First-principles data

## monoclinic SrCaTi2SnO8 (space group Cm)
r2SCAN meta-GGA results
volume: 13 Å³ per atom

## trigonal GaAl2BN4 (space group P3m1)
PET-OMAD-S (machine-learned potential) results
volume: 10 Å³ per atom

## alpha-Ti (space group P63/mmc)
GFN1-xTB (tight binding) results
volume: 18 Å³ per atom
lab value: volume 17.64 Å³/atom (diffraction)

## tetragonal SrNiSn2Si (strontium nickel tin silicide) (space group I4mm)
DFT (PBEsol) results
volume: 21 Å³ per atom

## A15 V3Sb (space group Pm-3n)
MS1 results
volume: 15 Å³ per atom
lab value: volume 14.71 Å³/atom (diffraction)

## tetragonal BaLu2As2 (barium lutetium arsenide) (space group I4/mmm)
OFR2 results
volume: 28 Å³ per atom

## tetragonal NbAs (niobium arsenide) (space group P4/nmm)
HSE06 hybrid DFT results
volume: 17 Å³ per atom
lab value: NbAs (I41md): volume 17.39 Å³/atom (diffraction)

## rhombohedral Zn2Ga2O5 (zinc gallium oxide) (space group R3m)
r2SCAN+D3(BJ) results
volume: 11 Å³ per atom